DFT results

1. Ca2Fe3Sb2O12 [C2/m]: r2SCAN+U volume 13.0 Å³ per atom
2. CoRhO2 [R-3m]: DFT (r2SCAN) shear modulus 123 GPa, Young's modulus 317 GPa
3. MnP-type CoAs: DFT (r2SCAN) volume 13.2 Å³ per atom; vs observed: volume = 13.52 Å³/atom (diffraction)
4. ZrVO3(AsO4) [R3]: DFT (r2SCAN) volume 18.2 Å³ per atom
5. Bi2CuS3Cl [Cm]: vdW-DF3-opt2 volume 25.2 Å³ per atom
6. La2Al2I [P63/mmc]: DFT (PBE) formation energy -0.79 eV per atom
7. MgCl2·H2O [P21]: hybrid DFT (HSE06) calculated band gap 6.77 eV
8. Ba2TeCl3 [P1]: hybrid DFT (HSE06) calculated least direct gap 2.50 eV
9. NaAgMnTe2 [Fdd2]: a study of an altermagnet's splitting in HSE06 (with r2SCAN's k-mesh correction) (remark: from a coarse k-mesh) mean altermagnetic splitting in HSE06 0.070 eV
10. Li13Cr5O18 [Cm]: r2SCAN+U+rVV10 volume 10.3 Å³ per atom
11. KTlAlF5 [Amm2]: DFT (r2SCAN) density 4.46 g/cm³, cohesive energy 4.54 eV/atom
12. Cu2AlPSe4 [I-4]: hybrid DFT (HSE06) calculated band gap 0.76 eV
13. β1-Cu3Al: DFT (r2SCAN) shear modulus 43 GPa
14. BaLa3Cu4O12 [Im-3]: DFT (r2SCAN) formation energy -2.08 eV per atom
15. RbPt2Se3 [R-3m]: DFT (PBE) density 6.96 g/cm³, cohesive energy 3.94 eV/atom
16. CsZn4As3 [P4/mmm]: r2SCAN+rVV10 shear modulus 26 GPa, Young's modulus 64 GPa
17. Li2AgSb [Fm-3m]: r2SCAN+rVV10 magnetic moment 0.00 μB per atom
18. CsCu3Se2 [R-3m]: DFT (r2SCAN) calculated band gap 1.24 eV
19. Ba4SbSe2 [Cmmm]: r2SCAN+rVV10 density 4.53 g/cm³, energy above competing phases 103 meV/atom, cohesive energy 4.19 eV/atom
20. BiBr3 [Cmcm]: r2SCAN+D4 volume 30.1 Å³ per atom; vs observed: BiBr3 (C2/m): volume = 36.37 Å³/atom (diffraction)
21. MnBr2 [P-3m1]: r2SCAN+rVV10 magnetic moment 0.83 μB per atom
22. Mn2F5 [C2/m]: r2SCAN+U formation energy -2.81 eV per atom
23. SbAsO3 [P21/c]: r2SCAN+D4 density 4.74 g/cm³, energy above competing phases 40 meV/atom
24. Rb5In4I9 [P-3m1]: DFT (r2SCAN) volume 47.2 Å³ per atom